Simulation summary

1. orthorhombic CaLaCu (Cmcm): PBEsol formation enthalpy -0.07 eV atom⁻¹
2. tetragonal ScGaAlN₃ (I4mm), under 7.5 GPa: r²SCAN volumetric change -3.035 %
3. monoclinic AgInSe₂O₈ (C2/m): HSE06 (remark: doubtful) hole effective mass (harmonic mean over directions) 3.490 mₑ
4. monoclinic BSH (P2₁/m): LDA calculated band gap Eg 2.78 eV
5. tetragonal NbNi (P4/nmm): PBEsol volume 14.1 Å^3/atom
6. orthorhombic ordered Ti₀.₅Zr₀.₅TaN₂ (Pmm2): r²SCAN mass density 10.81 g/cc, mean distance to the closest neighbouring atom 2.180 Å, a-axis length 3.003 Å, cell parameter along the b axis 5.451 Å, c 5.227 Å, avg. NN distance at the Ti site (6 neighbors) 2.209 Å
7. cubic CaCdAl₄ (F4̄3m): r²SCAN mass density 3.551 g/cc, mean distance to the closest neighbouring atom 2.937 Å, a-axis length 7.868 Å, avg. NN distance at the Cd site (16 neighbors) 3.299 Å
8. trigonal Co₅Pd (P3̄m1), under 10 GPa: r²SCAN net magnetization 1.58 μ_B/atom
9. rhombohedral RbK₂LaBr₆ (R3), under biaxial strain of +1% in the (0001) plane, other dimensions fixed: WC calculated direct gap Eg,dir 4.131 eV
10. tetragonal MgI₂ (I4̄2d): PET-OMat-S (machine-learned potential) (remark: doubtful: it relaxed to a cell whose proportions differ from the given one's by over 8%) volume 47.0 Å^3/atom [experimental value: MgI2 (P-3m1): volume 34.18 Å³/atom (150 K, diffraction)]
11. rhombohedral AlBP₂ (R3m), under 6 GPa: r²SCAN (remark: without LO-TO splitting) maximum zone-center phonon frequency (no LO-TO splitting) 741 cm-1
12. tetragonal ordered BaZr₀.₅Ti₀.₅N₂ (P4mm): PBEsol wavenumber of the lowest-lying optical phonon at the Brillouin zone centre (negative if imaginary) 78.01 cm-1
13. cubic CaLaAuCu (F4̄3m): LDA elastic constant C44 27.25 GPa, Poisson's ratio (Hill) 0.340, vL (polycrystal) 3.569 km/s, transverse sound velocity vt of the polycrystalline aggregate 1.757 km/s, Debye temperature from elastic constants 207.8 K
14. trigonal SrLaAg₂Ga₂ (P3̄m1): r²SCAN formation enthalpy -0.44 eV atom⁻¹
15. hexagonal MoCu₃ (P6₃/mmc): r²SCAN+rVV10 volume 12.5 Å^3/atom
16. Ni3B (R-3c), on the lattice of Ni3C: PBEsol density of states within about 0.2 eV of the Fermi energy 0.452 states/eV per atom
17. tetragonal SrPb₂SnO (P4/mmm), keeping the Ba₂SrSnO lattice: r²SCAN (remark: without LO-TO splitting) maximum zone-center phonon frequency (no LO-TO splitting) 185 cm-1
18. hexagonal NaGeSb (P6₃mc): GW (G0W0 from HSE06) calculated band gap Eg 0.67 eV
19. Pt2Si (I4/mmm), +2% uniaxial strain along [001]: PBEsol density of states within about 0.2 eV of the Fermi energy 0.243 states/eV per atom, mean Fermi velocity ⟨vF⟩ 10.92 10⁵ m/s, direction-averaged ωp 7.313 eV, ωp (basal plane) 6.133 eV, c-axis unscreened plasma energy 9.230 eV, directionally averaged resistivity–mean free path product 10.96 10⁻¹⁶ Ω m²
20. hexagonal NbCu₂ (P6/mmm): HSE06 volume 13.6 Å^3/atom
21. rhombohedral KLi₂AsBr₆ (R3̄): r²SCAN0 calculated direct gap Eg,dir 4.913 eV
22. monoclinic Cu₂MnSnSSe₃ (Cm): PBEsol wavenumber of the lowest-lying optical phonon at the Brillouin zone centre (negative if imaginary) 57.39 cm-1
23. Na2CdSTe (P3m1), +1.12% shear strain between [1-100] and [0001]: r²SCAN (remark: without LO-TO splitting) maximum zone-center phonon frequency (no LO-TO splitting) 253 cm-1
24. orthorhombic Ba₂ScAsS₃O₃ (Fmm2): r²SCAN50 calculated band gap Eg 4.75 eV
25. orthorhombic ordered Cd₀.₅Mg₀.₅S₀.₇₅Se₀.₂₅ (Pmm2), under 1 GPa: r²SCAN static relative permittivity 7.5
26. SrYAl4 (I-4m2): SevenNet-0 (machine-learned potential) (remark: without LO-TO splitting) maximum zone-center phonon frequency (no LO-TO splitting) 362 cm-1
27. cubic RbSrMg₄ (F4̄3m), keeping the BaSrMg₄ lattice: WC (remark: doubtful) density of states within about 0.2 eV of the Fermi energy 0.807 states/eV per atom
28. tetragonal Na₂BF₅ (I4₁/amd): r²SCAN+D3(BJ) mean clamped-ion dielectric constant 1.685, mean long-wavelength refractive index 1.298, birefringence (ne − no) -0.009
29. trigonal AlBN₂ (P3m1): PBEsol a-axis length 2.851 Å, c 4.669 Å, mass density 3.324 g/cc, mean distance to the closest neighbouring atom 1.641 Å, shortest B–neighbor distance in the first coordination shell 1.518 Å, longest B bond length in the first coordination shell 1.518 Å
30. InGaAl2Sb2As2 (Cm): r²SCAN density of states within about 0.4 eV of the Fermi energy 0.425 states/eV per atom, polycrystalline shear modulus in the Voigt-Reuss-Hill approximation 25.71 GPa, isotropic Young's modulus in the Voigt–Reuss–Hill (VRH) scheme 68.30 GPa, highest Γ-point phonon frequency of the simulation cell 267.1 cm-1, Poisson's ratio (Hill) 0.328, vL (polycrystal) 4.125 km/s
31. AgSc2AsSe2 (I-4m2), +2% uniaxial strain along [100]: DD-r²SCANH calculated direct gap Eg,dir 2.646 eV
32. BaSrAg2Ga2 (P-3m1): SCAN+rVV10 density of states within about 0.2 eV of the Fermi energy 0.822 states/eV per atom